optB88-vdW gives Cu3SbS4 [P-43m] (-1.2% uniaxial strain along [111]) a theoretical band gap of 0.00 eV. As measured, unstrained Cu3SbS4 (famatinite, I-42m) has a band gap of 0.74 eV (298 K).
r2SCAN+rVV10 predicts that MoTlOCl4 [C2] has an average volume per atom of 23.5 Å^3/atom.
mBEEF gives rutile SnO2 [P42/mnm] (-1% biaxial strain in the (110) plane) a strain energy per atom of 5.734 meV per atom and a mean in-plane normal stress in the tension-positive convention of -6.109 GPa.
PET-OMat-S (machine-learned potential) gives SiSn [Pnnm] an average volume per atom of 27.8 Å^3/atom.
WC gives zirconium tantalum carbide (ZrTa3C4) [Pm-3m] a formation energy per atom of -0.76 eV/atom.
HSE gives tin sulfide (SnS2) [I-42d] a theoretical lowest direct bandgap of 3.018 eV. In experiments on SnS2 (P-3m1), the smallest direct gap is 2.88 eV (optical measurement).
GGA-PBEsol gives Cs3NaMoWO8 [P3m1] (-0.5% biaxial strain in the (0001) plane) a static dielectric constant ε_0 of 9.4.
r2SCAN0 predicts that GaAl2NP2 [Imm2] has a theoretical band gap of 2.26 eV.
HSEsol predicts that hafnium zirconium titanium nitride (Hf2Zr3TiN6) [P-62m] has an average volume per atom of 11.2 Å^3/atom.
HSE predicts that niobium vanadium nitride (NbVN2) [P3m1] (on the lattice of NbAlN2) has a theoretical band gap of 0.00 eV.
r²SCAN predicts that BaMgAsF [P4/nmm] (remark: without LO-TO splitting) has a top zone-centre optical mode of 321 cm^-1.
GGA-PBEsol predicts that sodium silver gold fluoride (Na3Ag2AuF6) [C2/m] (+0.8% biaxial strain in the (001) plane) has a theoretical lowest direct bandgap of 2.032 eV.
r²SCAN gives HfMoZrCN2 [Cmcm] (remark: doubtful: the cell and its end members may not have kept one structure) a formation energy referenced to the I4/mmm phases of Hf2ZrCN2 and Mo2ZrCN2 of -8.034 meV per atom.
optB88-vdW gives lanthanum hafnium arsenide (LaHfAs) [P4/nmm] a theoretical band gap of 0.00 eV.
r²SCAN predicts that the Ti-Mo-Ni-Pt compound Ti8Mo2NiPt [I4/mmm] (-1.5% biaxial strain in the (100) plane) (remark: without LO-TO splitting) has a top zone-centre optical mode of 302 cm^-1.
TASK gives strontium calcium zinc sulfide (SrCaZnS3) [C2/c] a harmonic average of the effective mass of holes over crystal directions of 0.787 m_0.
LDA gives InGa2NAs2 [Cm] a mean density of states in a window of roughly ±0.2 eV centred on E_F of 0.082 states/eV per atom.
HSE predicts that the Ti-Nb-Ir compound Ti3Nb3Ir2 [R32] has a theoretical band gap of 0.00 eV.
PET-OMat-S (machine-learned potential) predicts that CaMg2P2 [P-3m1] (-3.6% uniaxial strain along [0001], other dimensions held) has a lowest optical-branch frequency at the BZ center (negative for an imaginary mode) of 165.8 cm^-1.
LDA gives the Ca-Y-Cu-Ag compound CaYCuAg [F-43m] a formation energy per atom of -0.22 eV/atom.
MACE-MPA-0 (machine-learned potential) predicts that ScZn2SbO6 [R3] (+1.2% uniaxial strain along [0001]) has a strain energy per atom of 0.935 meV per atom and a uniaxial stress (tension positive) of 2.171 GPa.
r²SCAN gives Ca4PdZn [P4/mmm] a (ρλ)_c of 16.92 10⁻¹⁶ Ω m².
WC predicts that the Zr-Ir-Pd compound Zr6IrPd [I4/mmm] has a mean density of states in a window of roughly ±0.2 eV centred on E_F of 0.917 states/eV per atom.
GGA-PBEsol gives coesite (SiO2) [C2/c] an average volume per atom of 11.6 Å^3/atom. Measurements on it find a volume of 11.39 Å³/atom (diffraction).